Task: estimate the LAK result for PdCoOS (R3m) (+2% biaxial strain in the (11-20) plane).
Answer: volume per atom 14.1 Å3/atom

Task: estimate the PBEsol result for Co2HfSi2 (No. 139).
Answer: volume per atom 13.0 Å3/atom

As measured, CsAlO2 (Fd-3m) has a volume of 16.60 Å³/atom (diffraction).
Task: estimate the PET-MAD-S 1.6 (machine-learned potential) result for cesium aluminate (CsAlO2) (No. 227).
Answer: volume per atom 16.7 Å3/atom

Task: estimate the PBEsol result for Ti2NBr (No. 187) (+1% biaxial strain in the (0001) plane).
Answer: volume per atom 13.4 Å3/atom

Task: estimate the optB88-vdW result for LaRhSn3 (No. 107).
Answer: volume per atom 25.5 Å3/atom

Task: estimate the PBE result for BaSrRu2O6 (Fm-3m) (at 7.5 GPa).
Answer: volume per atom 12.3 Å3/atom

Q: What does PET-OMat-S (machine-learned potential) give for Cd4N (No. 221)?
A: The volume per atom is 20.6 Å3/atom.

Q: What does MACE-MPA-0 (machine-learned potential) give for Mg6CoNi2 (No. 3)?
A: The volume per atom is 17.3 Å3/atom.

As measured, unstrained HfN (Fm-3m) has a volume of 11.53 Å³/atom (diffraction).
Task: estimate the PBEsol result for HfN (P63/mmc) (+1.2% uniaxial strain along [0001]).
Answer: volume per atom 11.4 Å3/atom

Task: estimate the PBE+D3(BJ) result for Si5C3 (No. 215) (at 2 GPa).
Answer: volume per atom 12.3 Å3/atom

Task: estimate the PBEsol result for GeSiO4 (No. 65) (+2% uniaxial strain along [100]).
Answer: volume per atom 8.8 Å3/atom

Task: estimate the PW91 result for Na6PBi (R-3m).
Answer: volume per atom 25.4 Å3/atom

Q: What does PBE+U give for K2CdCoF6 (No. 5)?
A: The volume per atom is 15.9 Å3/atom.

Q: What does PBE give for Y3Mn6Pb5 (No. 71)?
A: The volume per atom is 21.4 Å3/atom.

In experiments on TaB2 (P6/mmm), the volume is 8.81 Å³/atom (diffraction).
Q: What does rSCAN give for AlB2-type TaB2 (P6/mmm)?
A: The volume per atom is 9.1 Å3/atom.

Q: What does PET-OMat-S (machine-learned potential) give for Cd3InPAs2 (No. 187)?
A: The volume per atom is 25.8 Å3/atom.

Q: What does PET-MAD-S 1.6+D3(BJ) (machine-learned potential) give for Ga4TeSeS2 (No. 156) (-1% biaxial strain in the (0001) plane)?
A: The volume per atom is 23.9 Å3/atom.

Q: What does r2SCAN give for CdZnTe2 (No. 115)?
A: The volume per atom is 31.5 Å3/atom.

Q: What does PET-OMat-S (machine-learned potential) give for Ni3CuAl4 (No. 123) (+3% uniaxial strain along [001])?
A: The volume per atom is 12.3 Å3/atom.

In experiments on SiC (P3m1) at ambient pressure, the volume is 10.34 Å³/atom (diffraction).
Q: What does PET-MAD-S 1.6 (machine-learned potential) give for silicon carbide (SiC) (No. 160) (at 3 GPa)?
A: The volume per atom is 10.4 Å3/atom.

Task: estimate the SevenNet-0 (machine-learned potential) result for MgZnSnO4 (No. 74) (+3% biaxial strain in the (001) plane).
Answer: volume per atom 12.4 Å3/atom

Task: estimate the PBE result for Nb3WO8 (No. 10) (-2% uniaxial strain along [010]).
Answer: volume per atom 11.8 Å3/atom

Q: What does PBE give for Ni6MnSe8 (No. 225)?
A: The volume per atom is 16.7 Å3/atom.

Q: What does PBE give for In5B2P4As3 (No. 160)?
A: The volume per atom is 23.4 Å3/atom.

Q: What does PBE+U give for Ba2CoB2O6 (C2/m)?
A: The volume per atom is 13.0 Å3/atom.

Q: What does PET-MAD-S 1.6 (machine-learned potential) give for Ge5Si3 (No. 156) (at 4 GPa)?
A: The volume per atom is 20.8 Å3/atom.

Q: What does r2SCAN give for Mg3ZnO4 (No. 221)?
A: The volume per atom is 9.4 Å3/atom.

Task: estimate the PET-OMAD-S (machine-learned potential) result for TaNbAsSb (Imm2).
Answer: volume per atom 18.9 Å3/atom

Measurements on ZrN (Fm-3m) find a volume of 11.99 Å³/atom (diffraction).
Task: estimate the RPBE result for zirconium nitride (ZrN) (No. 194).
Answer: volume per atom 12.2 Å3/atom

Task: estimate the LDA result for cubic perovskite GeTiO3.
Answer: volume per atom 11.1 Å3/atom

Task: estimate the PET-OMAD-S (machine-learned potential) result for Ba2Ru2N3F3 (Fmm2) (-0.8% uniaxial strain along [100]).
Answer: volume per atom 18.6 Å3/atom

Task: estimate the optB88-vdW result for InCu7O4 (C2/m).
Answer: volume per atom 14.7 Å3/atom